DFT results

PBE gives WMo2 [P-3m1] (-1.5% uniaxial strain along [0001]) a volume of 15.8 Å³ per atom.

PBE gives α-MnTe [#194] (+1% [11̄00] uniaxial strain, lateral dimensions fixed) a magnetic moment of 0.00 μB per atom.

PBE predicts that trigonal TaSi₅C₅Sn [#143] has a density of states within about 0.4 eV of the Fermi level of 0.237 states/eV per atom.

r2SCAN gives an isolated sheet of Sb₂Te₃ (ε_biax = -1% in plane) a computed band gap of 0.99 eV.

LDA predicts that trigonal ScGe₂SbS₅ [#156] has a formation energy of -0.95 eV per atom.

PBEsol gives D022 Mn3Ga [I4/mmm] a formation energy of -0.08 eV per atom.

PBE0 predicts that tetragonal ordered GaP₀.₅Sb₀.₅ [#115] has a computed smallest direct gap of 1.383 eV.

r2SCAN gives α-Ta₂C (biaxially strained by -1.5% in the (0001) plane) an energy relative to the unstrained cell of 12.01 meV/atom and a mean in-plane stress, positive in tension of -9.229 GPa.

PBEsol predicts that orthorhombic ordered In₀.₅Ga₀.₅ [#39] has a density of states within about 0.2 eV of the Fermi level of 0.233 states/eV per atom.

PBE gives La2ScAlO6 [P4/mmm] a formation energy of -3.28 eV per atom.

SevenNet-0 (machine-learned potential) predicts that trigonal GeBi₂In₂S₇ [#164] (remark: doubtful: it includes the strain energy of another functional's geometry) has a formation energy of -0.37 eV per atom.

PBE predicts that an isolated sheet of ordered Sb₂Se₁.₅Te₁.₅ (remark: doubtful: the gap is so narrow that the bands may be inverted) has an electron effective mass of 0.11 electron masses.

r2SCAN gives trigonal AuCuIn₂Sn₄ [#164] a volume of 25.0 Å³ per atom.

PBE gives tetragonal CuAlO₂ [#99] a volume of 11.1 Å³ per atom. In experiments on CuAlO2 (R-3m), the volume is 10.04 Å³/atom (diffraction).

rev-vdW-DF2 gives trigonal HfSSe [#156] (biaxially strained by -1.2% in the (0001) plane) a lowest optical phonon at the zone centre (negative if imaginary) of 106.8 cm⁻¹.

r2SCAN predicts that orthorhombic Pt₃ZnO₆ [#65] (uniaxial [100] strain of +1.5%) has an energy relative to the unstrained cell of 2.084 meV/atom and a uniaxial stress, positive in tension of 4.066 GPa.

SevenNet-l3i5 (machine-learned potential) gives monoclinic Au₃InBi [#10] a volume of 23.8 Å³ per atom.

PBEsol gives cubic FeRu [#221] (remark: not the ground state; without LO-TO splitting) a highest zone-center phonon of 198 cm⁻¹.

WC gives CoO [P42/mmc] a density of states within about 0.2 eV of the Fermi level of 1.088 states/eV per atom, a mean Fermi velocity of 1.646 10⁵ m/s, a spin polarisation near the Fermi level of -63.54 % and a largest spin moment on one atom of 0.376 μB. Measurements on CoO (rock salt, Fm-3m) find an ordered moment of 3.8 μB (for Co).

PBEsol predicts that hexagonal SnO₂ [#180] has a formation energy of -1.29 eV per atom. As measured, SnO2 (rutile, P42/mnm) has a formation enthalpy of -138.8 kcal/mol.

PBE+U gives Li2Fe2SeO6 [C2/m] a formation energy of -1.64 eV per atom.

PBEsol predicts that orthorhombic NiCo₂B [#62] (biaxially strained by +2.25% in the (001) plane) has a volume of 9.2 Å³ per atom.

LDA gives monoclinic NbAlBi [#9] (using the NbGaBi cell parameters) a computed band gap of 0.00 eV.

HSE06@PBE predicts that monoclinic H₄MgZnO₄ [#12] (using the H₄MgCdO₄ cell parameters) has a computed band gap of 4.52 eV.

PBEsol gives monoclinic ordered Hg₀.₅Zn₀.₅S [#8] a computed band gap of 0.46 eV.

spline MEAM (force field) predicts that cubic Mo [#229] (at 5 GPa) has a volume of 15.6 Å³ per atom. As measured, Mo (Im-3m) at ambient pressure has a volume of 15.58 Å³/atom (diffraction).

PBEsol gives monoclinic FeCr₂Se₄ [#12] a density of states within about 0.2 eV of the Fermi level of 0.862 states/eV per atom.

r2SCAN gives C15 YAl₂ a formation energy of -0.59 eV per atom. Experiment gives it a formation enthalpy of -160.4 kJ/mol (Calvet calorimetry).

PBE gives trigonal ordered Ge₀.₂₅Si₀.₇₅ [#164] a volume of 21.2 Å³ per atom.

PET-OMAD-S (machine-learned potential) predicts that cubic ordered Ta₀.₅Nb₀.₅W [#216] has a volume of 16.5 Å³ per atom.

SCAN gives tetragonal Sn₂PbSi₅ [#111] (using the Sn₂GeSi₅ cell parameters) a computed band gap of 0.20 eV.

PBEsol predicts that orthorhombic Ti₃MoSi₃Ge [#25] has a volume of 14.5 Å³ per atom.